| formula | symmetry | case | functional | remark | result | observed |
|---|---|---|---|---|---|---|
| Sr2Ag2ZrS5 | C2/m | - | r2SCAN meta-GGA | - | conduction-band effective mass 0.50 m0 | - |
| Cs2RuCl6 | Fm-3m | (110) slab, t_film = 3.6 Å | AM05 | - | E_vac − EF 5.12 eV | - |
| Si4CGe3 | P-4m2 | P substituting for Ge (site 1 of 2), 1 in 12 | AM05 | - | DOS within ~0.4 eV of EF 0.145 states/eV per atom | - |
| MgSc2Mn | P4/mmm | (110) slab, t_film = 8.9 Å | DFT-LDA | doubtful: it includes the strain energy of another functional's geometry | specific surface energy 1.49 J m⁻² | - |
| TiRuP | P-62m | (10-10) slab, t_film = 10.7 Å | MACE-MPA-0 (machine-learned potential) | - | specific surface energy 2.08 J m⁻² | - |
| MgZnRhO4 | Imma | In replacing Zn, 1 in every 4 substituted | r2SCAN meta-GGA | - | lattice constant a 5.939 angstrom; unit cell dimension b 6.119 angstrom; lattice parameter c 8.442 angstrom; mean dopant–neighbour distance over the 4 closest atoms 2.047 angstrom; per-atom volume change ΔV/V0 2.047 % | - |
| Tl2HgBr4 | C2/m | (001) surface, 7.4 Å film | r2SCAN meta-GGA | - | electron affinity 3.23 eV | - |
| PdNF | P-1 | O replacing F, 1 in every 12 substituted | HSE06 hybrid DFT | - | DOS within ~0.4 eV of EF 0.144 states/eV per atom | - |
| K2NaI3 | Immm | (100) surface, 7.2 Å film | SCAN+rVV10 | doubtful: it includes the strain energy of another functional's geometry | specific surface energy 0.27 J m⁻² | - |
| TiIrAu | C2/m | Ni replacing Ir, 1 in every 12 substituted | HSE06 hybrid DFT | doubtful: the cell isn't fully relaxed | energy of substitution 0.42 eV | - |
| Mg4ZrAg5 | P4/mmm | (101) slab, t_film = 12.4 Å | HSE06 hybrid DFT | - | calculated band gap Eg 0.00 eV | - |
| Ti4As3 | I-43d | - | r2SCAN meta-GGA | - | lattice constant a 7.668 angstrom | - |
| RuCoNi2 | R-3m | (11-20) slab, t_film = 6.3 Å | r2SCAN meta-GGA | - | DOS within ~0.2 eV of EF 1.087 states/eV per atom; spin polarization near EF -34.58 %; largest single-site spin moment (m_max) 2.071 μB | - |
| GaAl7P7As | Cm | neutral P vacancy (site 7 of 7), 32-atom cell, from the pure elements | PET-OMAD-S+D3(BJ) (machine-learned potential) | - | E_f 3.43 eV | - |
| B-Ta2O5 | - | (110) slab, t_film = 9.1 Å | HSEsol | - | calculated lowest direct bandgap 4.442 eV | bulk Ta2O5 (Amm2): band gap 4.0 eV (powder, diffuse reflectance) |
| ordered Mg0.75Cd0.25S | P-43m | - | PET-OMat-S (machine-learned potential) | - | GH 18.74 GPa; modulus of elasticity (Hill average) 50.36 GPa; ΔE_mix vs. F-43m CdS and F-43m MgS 1.084 meV/atom; Poisson's ratio (Voigt–Reuss–Hill average) 0.343; longitudinal wave speed cL in a polycrystal 5.364 km s⁻¹; polycrystalline transverse sound velocity 2.619 km s⁻¹ | - |